Computed values

[LDA] monoclinic CaB₃O₃(OH)₅·4H₂O (P2₁/c): cell length a = 7.988 Å, lattice constant b = 11.686 Å, c = 10.240 Å, beta = 114.84 deg
[r2SCAN+D3] B1 silver bromide: cell length a = 5.740 Å; vs experimental value: a = 5.774 Å (fcc)
[RPBE] Sr5Nb4O15 (P-3c1): enthalpy of formation = -2.76 eV per atom
[revPBE] C15 HfZn2 (Fd-3m): P-wave velocity = 4.24 km s⁻¹, transverse sound velocity = 2.41 km s⁻¹, ΘD = 310 K; vs experimental value: Debye temperature = 289 K (calorimetric, low-temperature thermal measurement)
[vdW-DF3-opt2] α-cerium dicarbide: enthalpy of formation = -0.21 eV per atom; vs experimental value: formation enthalpy = -76.21 kJ/mol, or -0.2633 eV/atom (298 K, direct synthesis calorimetry)
[revPBE+D3] Cu2NiSn (Fm-3m): enthalpy of formation = 0.02 eV per atom; vs experimental value: Cu2NiSn (alloy, Fm-3m): formation enthalpy = -56.39 kJ/mol (298 K, tin solution drop calorimetry)
[HISS] monoclinic Zn₂MoO₄(TeO₃) (P2₁), at the r2SCAN geometry: calculated smallest direct band-gap energy Eg,dir = 5.39 eV
[RPA] AlB2-type ScB2 (P6/mmm), on the r2SCAN structure: enthalpy of formation = -0.88 eV per atom; vs experimental value: formation enthalpy = -307 kJ/mol, or -1.06 eV/atom (298 K, solute-solvent drop calorimetry)
[vdW-DF2] GdRu2 (P63/mmc): cell length a = 5.399 Å, c = 9.282 Å; vs experimental value: a = 5.276, c = 8.904 Å (MgZn2 type (C14))
[optB86b-vdW] Heusler Ni₂TiGa: Ni spin magnetic moment ms = 0.00 μ_B, Ti spin magnetic moment ms = 0.00 μ_B
[HSE06] orthorhombic CsSc(SeO₃)₂ (Pnma): cell length a = 17.929 Å, lattice constant b = 5.615 Å, c = 7.106 Å; vs experimental value: a = 17.48, b = 5.604, c = 6.992 Å (298 K, diffraction, on the paper's own axes)
[r2SCAN+rVV10] H-phase Ti₂CS: energy required to separate the solid into free neutral atoms = 6.62 eV per atom